Computed values

Formula; Symmetry; System; Method; Remark; Result; measured
orthorhombic MgCd2Te3; #21; C222 order with 13% unlike pairs; PET-MAD-S 1.6 (machine-learned potential); -; ΔHf -0.65 eV/atom; -
orthorhombic TlSr2BiO5; #71; -; PBEsol; -; cell volume per atom 17.0 Å³/atom; -
tetragonal LuInAl2O6; #123; -; r2SCAN; -; ΔHf -2.75 eV/atom; -
La2Sc2In2O; I4/mmm; -; SG4; -; cell volume per atom 23.9 Å³/atom; -
trigonal Pb3Cd3S2Se4; #164; -; PET-OMat-S (machine-learned potential); -; cell volume per atom 25.8 Å³/atom; -
tetragonal Ca2HfO4; #139; at 15 GPa; HSE06; -; "lattice constant a 3.927 Å; cell parameter along the c axis 11.70 Å; theoretical density 5.938 g/cm^3; average nearest-neighbor distance 2.024 Å; d_avg (Ca site to first-shell neighbours) 2.112 Å"; -
orthorhombic Co5Ge3; #65; -; PBEsol; -; cell volume per atom 11.2 Å³/atom; -
Re3P; I-4; -; BEEF-vdW; doubtful: it includes the strain energy of another functional's geometry; ΔHf -0.02 eV/atom; -
monoclinic CaZn2S3; #12; -; HSE12; doubtful; me* 0.46 m_e; -
hexagonal TiSiC2; #186; +1.2% shear strain between [0001] and [11-20]; HSE06; -; calculated band gap Eg 1.87 eV; -
triclinic C2H7N3O2; #2; +2.4% biaxial strain in the (010) plane; B3LYP; -; calculated band gap Eg 5.56 eV; -
monoclinic Nb2CrMn3Ru6; #12; -; PET-OMat-S (machine-learned potential); -; ΔHf -0.05 eV/atom; -
cubic antiperovskite Sr3SnO; -; -; PBEsol; -; K0 49 GPa; -
rhombohedral copper indium selenide; #166; -1.5% biaxial strain in the (0001) plane; HISS; -; cell volume per atom 20.0 Å³/atom; unstrained CuInSe2 (I-42d): volume = 24.26 Å³/atom (diffraction)
hexagonal CsScS2; #194; -; PBEsol; -; K0 51 GPa; -
monoclinic ordered Hf0.75Zr0.25O2; #9; -; PBEsol; -; cell volume per atom 9.7 Å³/atom; -
CuGa3; Cmmm; -; PBEsol; -; ΔHf 0.03 eV/atom; -
tetragonal titanium orthosilicate; #88; +3% uniaxial strain along [110]; r2SCAN; -; "E_strain 7.736 meV per atom; uniaxial stress σ (positive in tension) 9.434 GPa"; -
Cs4Ag2PAs; Amm2; -; revPBE0; -; calculated lowest direct band-gap energy E_dir 2.394 eV; -
monoclinic Cs2AuCuTe2; #12; -; PBEsol; -; ΔHf -0.61 eV/atom; -
orthorhombic ordered SrMn2Si1.5Ge0.5; #38; at 4 GPa; PBEsol; -; "DOS within ~0.2 eV of EF 0.611 states/eV per atom; degree of spin polarisation around EF -30.31 %; largest on-site spin moment 1.940 μ_B"; -
cubic HfMnRhGe; #216; -; BEEF-vdW; -; "polycrystalline longitudinal elastic wave velocity vl 5.054 km s⁻¹; polycrystalline transverse sound velocity 2.653 km s⁻¹; elastic Debye temperature θD 360.0 K"; -
monoclinic UCu2P2O10; #12; -; PBEsol; -; cell volume per atom 13.1 Å³/atom; -
trigonal Cr4Cd2CAs; #164; -; PBEsol; "not the ground state; doubtful; without LO-TO splitting"; top zone-centre optical mode 729 cm⁻¹; -